DFT results

Within PET-OMAD-S (machine-learned potential), rhombohedral Hf5CN4 (R-3m, rhombohedral) is found to have a frequency of the lowest Γ-point optical mode (negative values denote imaginary frequencies) of 80.88 1/cm.
monoclinic ordered Sn0.5Ge0.5Si2N4 (Pm, monoclinic) was studied in GGA-PBEsol, where its minimum distance from N to its nearest neighbors equals 1.695 Å and its longest N bond length in the first coordination shell equals 2.000 Å.
In the lab, TiS2 (P-3m1) shows a volume of 19.14 Å³/atom (diffraction). trigonal TiS2 (P-3m1, trigonal) was studied in LDA, where its average volume per atom equals 17 Å³ per atom.
orthorhombic Pb5MgS4Se2 (Amm2, orthorhombic) was studied in rev-vdW-DF2, where its computed bandgap equals 0.7 eV.
Within GFN1-xTB (tight binding), orthorhombic B2NAs (Amm2, orthorhombic) (remark: doubtful: it relaxed to a cell whose proportions differ from the given one's by over 8%) is found to have a computed bandgap of 0.0 eV.
Experiment gives AlP (cubic, F-43m) a density of 2.4 g/cm³ (300 K). Within GGA-PBEsol, 2H-AlP is found to have a mass per unit volume of 2.352 g/cm^3, a mean NN distance of 2.366 Å, a unit-cell parameter a of 3.861 Å, a c-axis length of 6.339 Å and an average distance from the P site to its 4 nearest neighbors of 2.369 Å.
In experiments on PdFe3 (Pm-3m), the volume is 13.91 Å³/atom (diffraction). L12 PdFe3 was studied in MACE-MPA-0 (machine-learned potential), where its average volume per atom equals 13 Å³ per atom.
Within GGA-PBEsol, trigonal MgSnAs2 (P3m1, trigonal) is found to have a density of states N(E) averaged over approximately EF ± 0.2 eV of 0.097 states/eV per atom.
GeSi5N8 (Pm) (+4.5% shear strain between [010] and [001]) was studied in LDA, where its me* equals 0.51 m_0.
In experiments on NiPt (P4/mmm), the formation enthalpy is -19 kJ/mol (298 K, calorimetry). monoclinic NiPt (P2, monoclinic) was studied in LDA (remark: doubtful: it includes the strain energy of another functional's geometry), where its ΔHf equals 0.0 eV/atom.
tetragonal ordered Sn0.5Si0.5C (P-4m2, tetragonal) (using the GeSiC2 cell parameters) was studied in GGA-PBE, where its me* equals 0.30 m_0.
Within PET-OMAD-S (machine-learned potential), monoclinic ordered GeSe0.875Te0.125 (C2/m, monoclinic) is found to have a ΔHf of -0.2 eV/atom.